r²SCAN+D3(BJ) gives W2TiS2Se4 (space group P3m1) a lattice constant a of 3.309 Å, a lattice constant c of 19.52 Å, a density of 7.138 g/cm³, a mean distance to the nearest neighbour of 2.497 Å, a shortest distance from S to its first shell of neighbours of 2.427 Å and a longest distance from S to its first shell of neighbours of 2.432 Å.
HSE06+D3 predicts that C₂H₉N₄O₄P (space group Cc, No. 9) has a lattice constant a of 6.576 Å, a lattice constant b of 6.709 Å, a lattice constant c of 16.33 Å, a density of 1.706 g/cm³, a mean distance to the nearest neighbour of 1.140 Å and a β of the conventional cell of 95.90 °. When it is measured, a = 6.683, b = 6.753, c = 16.243 Å (single crystal, 80 K, single-crystal X-ray diffraction, on the paper's own axes).
DFT-HSE06 predicts that CuNb13O33 (space group C2/m) has a lattice constant a of 22.55 Å, a lattice constant b of 3.796 Å, a lattice constant c of 15.44 Å, a density of 4.522 g/cm³, a mean distance to the nearest neighbour of 1.850 Å and a β of the conventional cell of 91.43 °. Experiment gives it a = 22.485, b = 3.818, c = 15.378 Å (single crystal, 294 K, single-crystal diffraction, on the paper's own axes).
HSE06+D3 predicts that La₂GeBr₂ (space group P-3m1, No. 164) has a lattice constant a of 4.409 Å, a lattice constant c of 10.09 Å, a density of 4.987 g/cm³, a mean distance to the nearest neighbour of 3.071 Å, a shortest distance from Br to its first shell of neighbours of 3.091 Å and a longest distance from Br to its first shell of neighbours of 3.091 Å.
r²SCAN+D3(BJ) predicts that Nb2Sn3S10 (space group C2/m) has a lattice constant a of 32.48 Å, a lattice constant b of 3.574 Å, a lattice constant c of 5.801 Å, a density of 4.253 g/cm³, a mean distance to the nearest neighbour of 2.467 Å and a β of the conventional cell of 90.24 °.
DFT-r2SCAN predicts that V₂Co₄PtGeSi₄ (space group I4mm, No. 107) has a lattice constant a of 3.804 Å, a lattice constant c of 19.44 Å, a density of 8.474 g/cm³, a mean distance to the nearest neighbour of 2.412 Å, a shortest distance from Pt to its first shell of neighbours of 2.673 Å and a longest distance from Pt to its first shell of neighbours of 2.741 Å.
HSE06+D3 predicts that C₇H₅Br₂NO₂ (space group P-1, No. 2) (at 3 GPa) has a lattice constant a of 4.125 Å, a lattice constant b of 8.392 Å, a lattice constant c of 11.17 Å, a density of 2.708 g/cm³, a mean distance to the nearest neighbour of 1.233 Å and a shortest distance from N to its first shell of neighbours of 1.277 Å. As measured, C7H5Br2NO2 (P-1) has a = 4.259, b = 8.674, c = 12.083 Å (single crystal, 293 K, single-crystal X-ray diffraction, on the paper's own axes).
DFT-r2SCAN predicts that TaN (space group P-62m, No. 189) has a lattice constant a of 5.210 Å, a lattice constant c of 2.913 Å, a density of 14.18 g/cm³ and a mean distance to the nearest neighbour of 2.085 Å. When it is measured, a = 5.196, c = 2.911 Å (diffraction) and the density is 14.1 g/cm³ (hexagonal, directly measured, not X-ray density).
DFT-HSE06 gives Mg₂SiS₄ (space group P-3m1, No. 164) (+2% uniaxial strain along [11-20]) a lattice constant a of 7.349 Å, a lattice constant c of 5.926 Å, a density of 2.422 g/cm³, a mean distance to the nearest neighbour of 2.257 Å, a shortest distance from Mg to its first shell of neighbours of 2.554 Å and a longest distance from Mg to its first shell of neighbours of 2.743 Å.
r²SCAN+D3(BJ) gives C₆H₁₁NO₅ (space group P1, No. 1) a lattice constant a of 5.391 Å, a lattice constant b of 5.789 Å, a lattice constant c of 6.504 Å, a density of 1.616 g/cm³, a mean distance to the nearest neighbour of 1.078 Å and a shortest distance from N to its first shell of neighbours of 1.036 Å.
rev-vdW-DF2 gives ReWSe₄ (space group P-3m1, No. 164) a lattice constant a of 3.300 Å, a lattice constant c of 25.89 Å, a density of 9.332 g/cm³, a mean distance to the nearest neighbour of 2.538 Å, a shortest distance from Se to its first shell of neighbours of 2.519 Å and a longest distance from Se to its first shell of neighbours of 2.551 Å.
DFT-r2SCAN predicts that Zr₂WTi₂C₅ (space group R3m, No. 160) has a lattice constant a of 3.176 Å, a lattice constant c of 38.89 Å, a density of 7.657 g/cm³, a mean distance to the nearest neighbour of 2.229 Å, a shortest distance from W to its first shell of neighbours of 2.200 Å and a longest distance from W to its first shell of neighbours of 2.200 Å.
DFT-HSE06 gives CsZnP (space group P-6m2) (-2.4% uniaxial strain along [1-100]) a lattice constant a of 4.062 Å, a lattice constant c of 5.837 Å, a density of 4.494 g/cm³, a mean distance to the nearest neighbour of 2.806 Å, a shortest distance from Cs to its first shell of neighbours of 3.727 Å and a longest distance from Cs to its first shell of neighbours of 4.159 Å.
r²SCAN+D3(BJ) predicts that GaAlSe₃ (space group Cmc2₁, No. 36) has a lattice constant a of 3.788 Å, a lattice constant b of 19.71 Å, a lattice constant c of 6.224 Å, a density of 4.769 g/cm³, a mean distance to the nearest neighbour of 2.405 Å and a shortest distance from Se to its first shell of neighbours of 2.357 Å.
DFT-r2SCAN predicts that Ta₃Nb₂Rh (space group P4/mmm, No. 123) has a lattice constant a of 3.267 Å, a lattice constant c of 9.713 Å, a density of 13.32 g/cm³, a mean distance to the nearest neighbour of 2.813 Å, a shortest distance from Nb to its first shell of neighbours of 2.829 Å and a longest distance from Nb to its first shell of neighbours of 3.315 Å.
DFT-r2SCAN predicts that Sn₉Ge₃Si₈ (space group C2, No. 5) (+2% uniaxial strain along [001]) has a lattice constant a of 5.947 Å, a lattice constant b of 29.79 Å, a lattice constant c of 6.101 Å, a density of 4.643 g/cm³, a mean distance to the nearest neighbour of 2.556 Å and a shortest distance from Si to its first shell of neighbours of 2.456 Å.
r²SCAN+D3(BJ) gives Ge₃SSe₃Te₂ (space group P3m1, No. 156) (-3.6% biaxial strain in the (0001) plane) a lattice constant a of 3.481 Å, a lattice constant c of 19.70 Å, a density of 5.960 g/cm³, a mean distance to the nearest neighbour of 2.583 Å, a shortest distance from Ge to its first shell of neighbours of 2.435 Å and a longest distance from Ge to its first shell of neighbours of 2.518 Å.
DFT-HSE06 gives Pb₂AlTaO₆ (space group Fm-3m, No. 225) a lattice constant a of 5.542 Å, a lattice constant c of 7.839 Å, a density of 9.909 g/cm³ and a mean distance to the nearest neighbour of 2.105 Å.
DFT-r2SCAN gives SrSnHf₂O₆ (space group R3, No. 146) a lattice constant a of 5.499 Å, a lattice constant c of 18.00 Å, a density of 6.969 g/cm³ and a mean distance to the nearest neighbour of 2.111 Å.
DFT-PBEsol gives CrB-type MnB (+0.8% biaxial strain in the (010) plane) a lattice constant a of 2.936 Å, a lattice constant b of 7.497 Å, a lattice constant c of 2.959 Å, a density of 6.705 g/cm³, a mean distance to the nearest neighbour of 1.981 Å and a shortest distance from Mn to its first shell of neighbours of 2.155 Å. Experimentally, MnB (Cmcm) has a = 3.01, b = 7.639, c = 2.942 Å (single crystal, single-crystal X-ray diffraction, on the paper's own axes). Experimentally, unstrained MnB (orthorhombic, Pnma) has a density of 6.45 g/cm³.
r²SCAN+D3(BJ) gives Nb2Re2S5Te3 (space group P3m1) (+1% biaxial strain in the (0001) plane) a lattice constant a of 3.406 Å, a lattice constant c of 24.94 Å, a density of 7.300 g/cm³, a mean distance to the nearest neighbour of 2.537 Å, a shortest distance from Re to its first shell of neighbours of 2.387 Å and a longest distance from Re to its first shell of neighbours of 2.688 Å.
r²SCAN+rVV10 gives CaSnCl₄ (space group C2/m, No. 12) (+3.6% biaxial strain in the (100) plane) a lattice constant a of 13.13 Å, a lattice constant b of 4.279 Å, a lattice constant c of 7.525 Å, a density of 2.855 g/cm³, a mean distance to the nearest neighbour of 2.792 Å and a shortest distance from Ca to its first shell of neighbours of 2.767 Å.
DFT-r2SCAN gives Nb₅Au (space group C2/m, No. 12) a lattice constant a of 10.22 Å, a lattice constant b of 3.464 Å, a lattice constant c of 6.395 Å, a density of 10.21 g/cm³, a mean distance to the nearest neighbour of 2.837 Å and a β of the conventional cell of 108.2 °.
DFT-r2SCAN predicts that MgCdZn5O7 (space group R3m) has a lattice constant a of 3.262 Å, a lattice constant c of 56.71 Å, a density of 5.489 g/cm³, a mean distance to the nearest neighbour of 1.979 Å, a shortest distance from Cd to its first shell of neighbours of 2.154 Å and a longest distance from Cd to its first shell of neighbours of 2.207 Å.